Computed values

TiTaSi₄ (space group F222) / BEEF-vdW / density of states within about 0.2 eV of the Fermi energy 0.267 states/eV per atom
In3Zn2Sn (space group P4/mmm), on the lattice of Mg3Zn2Sn / SOGGA / density of states within about 0.2 eV of the Fermi energy 0.399 states/eV per atom
TaNbAu₈ (space group Cmmm) / HISS / density of states within about 0.2 eV of the Fermi energy 0.323 states/eV per atom
YRh₂PtB (space group P4/mmm) / HSE06 / density of states within about 0.2 eV of the Fermi energy 0.040 states/eV per atom
IrCuGa₄ (space group P4/mmm) / OFR2 / density of states within about 0.2 eV of the Fermi energy 0.453 states/eV per atom
ZnSnBi₂ (space group I4̄2d) / PBEsol / density of states within about 0.2 eV of the Fermi energy 0.098 states/eV per atom / arithmetic mean of the Voigt and Reuss shear moduli 15.90 GPa / Young's modulus (Voigt–Reuss–Hill average) 42.12 GPa / elastic tensor component C11 53.02 GPa / elastic tensor component C12 33.44 GPa / elastic tensor component C13 32.90 GPa
VTaC (space group P2₁/m) / r²SCAN / density of states within about 0.2 eV of the Fermi energy 0.333 states/eV per atom / isotropically averaged Drude plasma energy 2.915 eV / bulk resistivity × MFP, directional mean 23.55 10⁻¹⁶ Ω m²
AlB2-type ZrB₂ (space group P6/mmm), strained +1.5% in shear between [0001] and [11̄00] / HISS / density of states within about 0.2 eV of the Fermi energy 0.080 states/eV per atom / E_strain 2.060 meV per atom / tangential stress 4.359 GPa
V₃Ni₂ (space group I4/mmm), uniaxial strain ε = -1% along [001] / vdW-DF3-opt1 / density of states within about 0.2 eV of the Fermi energy 0.933 states/eV per atom / E_strain 1.245 meV per atom / uniaxial stress (tension positive) -3.102 GPa
IrB (space group P4/nmm) / AM05 / density of states within about 0.2 eV of the Fermi energy 0.327 states/eV per atom / average band velocity magnitude at E_F 5.283 10⁵ m/s
ZrTi₂Si₆ (space group C222) / PBEsol / density of states within about 0.2 eV of the Fermi energy 0.428 states/eV per atom / arithmetic mean of the Voigt and Reuss shear moduli 111.9 GPa / Young's modulus (Voigt–Reuss–Hill average) 268.2 GPa / Poisson's ratio (Voigt–Reuss–Hill average) 0.198 / polycrystalline longitudinal sound velocity 8.162 km s⁻¹ / polycrystalline shear wave velocity 5.007 km s⁻¹
C54 TiSi₂ (space group Fddd) / LDA / density of states within about 0.2 eV of the Fermi energy 0.376 states/eV per atom
HfZrPd₂ (space group Pmmm), in the HfZrAu₂ lattice / HSE06 / density of states within about 0.2 eV of the Fermi energy 0.764 states/eV per atom / average band velocity magnitude at E_F 5.233 10⁵ m/s
GaAl2P3 (space group Immm) / r²SCAN / density of states within about 0.2 eV of the Fermi energy 0.392 states/eV per atom / arithmetic mean of the Voigt and Reuss shear moduli 42.54 GPa / Young's modulus (Voigt–Reuss–Hill average) 112.5 GPa / Poisson's ratio (Voigt–Reuss–Hill average) 0.322 / polycrystalline longitudinal sound velocity 6.638 km s⁻¹ / polycrystalline shear wave velocity 3.404 km s⁻¹
Rh2Cu (space group I4/mmm), on the lattice of Au2Cu / LDA / density of states within about 0.2 eV of the Fermi energy 1.649 states/eV per atom / average band velocity magnitude at E_F 2.614 10⁵ m/s
NbAgCo₄ (space group F4̄3m) / LDA / density of states within about 0.2 eV of the Fermi energy 1.502 states/eV per atom / spin polarization around the Fermi energy -50.93 % / largest local magnetic moment (spin contribution) 0.642 μ_B
RuPt (space group P6̄m2) / LAK / density of states within about 0.2 eV of the Fermi energy 1.395 states/eV per atom / average band velocity magnitude at E_F 3.524 10⁵ m/s / isotropically averaged Drude plasma energy 6.419 eV / ab-plane unscreened plasma frequency 6.543 eV / c-axis Drude plasma frequency 6.164 eV / bulk resistivity × MFP, directional mean 5.636 10⁻¹⁶ Ω m²
Pd₂In₃ (space group P3̄m1), uniaxial strain ε = -2% along [112̄0] / r²SCAN / density of states within about 0.2 eV of the Fermi energy 0.273 states/eV per atom / uniaxial stress (tension positive) -1.995 GPa
VNbWC₃ (space group I4mm), +1.5% uniaxial deformation along [100], cell otherwise fixed / r²SCAN+SOC / density of states within about 0.2 eV of the Fermi energy 0.467 states/eV per atom / E_strain 4.142 meV per atom / uniaxial stress (tension positive) 8.520 GPa
SrZn2CdGa (space group I4mm) / optB88-vdW / density of states within about 0.2 eV of the Fermi energy 0.455 states/eV per atom
RuPtCuAl (space group Pmmm) / HSE06 / density of states within about 0.2 eV of the Fermi energy 0.594 states/eV per atom / average band velocity magnitude at E_F 3.797 10⁵ m/s / arithmetic mean of the Voigt and Reuss shear moduli 84.66 GPa / Young's modulus (Voigt–Reuss–Hill average) 224.8 GPa / Poisson's ratio (Voigt–Reuss–Hill average) 0.328 / polycrystalline longitudinal sound velocity 5.226 km s⁻¹
YHf₂B₆ (space group P6/mmm), in the ScHf₂B₆ lattice / LDA / density of states within about 0.2 eV of the Fermi energy 0.144 states/eV per atom
MgZr2Cu (space group P4mm) / WC / density of states within about 0.2 eV of the Fermi energy 0.691 states/eV per atom / average band velocity magnitude at E_F 3.516 10⁵ m/s
Hf₈CN (space group Fm3̄m) / PBEsol / density of states within about 0.2 eV of the Fermi energy 1.030 states/eV per atom / arithmetic mean of the Voigt and Reuss shear moduli 81.82 GPa / Young's modulus (Voigt–Reuss–Hill average) 208.3 GPa / elastic tensor component C11 251.0 GPa / elastic tensor component C12 103.9 GPa / elastic tensor component C44 87.83 GPa
ScHfCu₄ (space group P4/mmm), in the ScHfAu₄ lattice / r²SCAN+SOC / density of states within about 0.2 eV of the Fermi energy 0.374 states/eV per atom
Ba₂CuO₂F₂ (space group I4/mmm) / LDA / density of states within about 0.2 eV of the Fermi energy 0.107 states/eV per atom
Au, uniaxial strain ε = +3% along [001] / r²SCAN+SOC / density of states within about 0.2 eV of the Fermi energy 0.282 states/eV per atom / average band velocity magnitude at E_F 13.57 10⁵ m/s / isotropically averaged Drude plasma energy 8.899 eV / ab-plane unscreened plasma frequency 8.898 eV / c-axis Drude plasma frequency 8.901 eV / bulk resistivity × MFP, directional mean 8.513 10⁻¹⁶ Ω m² [experiment: unstrained Au (Fm-3m): plasma energy = 9.03 eV, plasma energy = 9 eV (Drude, interband term separate), plasma energy = 8.45 eV (Drude fit to optical data)]
NiAs-type AlAs (space group P6₃/mmc) / r²SCAN / density of states within about 0.2 eV of the Fermi energy 0.154 states/eV per atom / average band velocity magnitude at E_F 7.164 10⁵ m/s / energy relative to zinc blende 318.4 meV per atom
La₂Zn₃ (space group P3̄m1) / r²SCAN / density of states within about 0.2 eV of the Fermi energy 0.708 states/eV per atom / isotropically averaged Drude plasma energy 3.783 eV / ab-plane unscreened plasma frequency 3.659 eV / bulk resistivity × MFP, directional mean 15.77 10⁻¹⁶ Ω m² / ρ_0λ within the basal plane 16.86 10⁻¹⁶ Ω m² / ρλ figure of merit for c-axis transport 13.96 10⁻¹⁶ Ω m²
Hf4CoSi (space group I422) / r²SCAN / density of states within about 0.2 eV of the Fermi energy 1.013 states/eV per atom / isotropically averaged Drude plasma energy 2.771 eV / ab-plane unscreened plasma frequency 1.682 eV / c-axis Drude plasma frequency 4.169 eV / bulk resistivity × MFP, directional mean 18.15 10⁻¹⁶ Ω m² / ρ_0λ within the basal plane 36.19 10⁻¹⁶ Ω m²
Sc₂Se (space group P3̄m1) / PBEsol / density of states within about 0.2 eV of the Fermi energy 1.148 states/eV per atom / average band velocity magnitude at E_F 1.905 10⁵ m/s / isotropically averaged Drude plasma energy 2.402 eV / ab-plane unscreened plasma frequency 2.311 eV / c-axis Drude plasma frequency 2.574 eV / bulk resistivity × MFP, directional mean 20.55 10⁻¹⁶ Ω m²
InBiS₂ (space group P2/c), in the AlBiS₂ lattice / SCAN / density of states within about 0.2 eV of the Fermi energy 0.108 states/eV per atom